Simulation summary

Formula & Symmetry & System & experiment & Theory & Calculated min. direct gap [eV] \\
\hline
MgSc$_2$S$_4$ (magnesium scandium sulfide) & R$\bar{3}$m & +1.8% shear, axes [11$\bar{2}$0] and [1$\bar{1}$00] & unstrained MgSc2S4 (Fd-3m): band gap 3.0 eV (powder, 300 K, optical) & rev-vdW-DF2 & 2.255 \\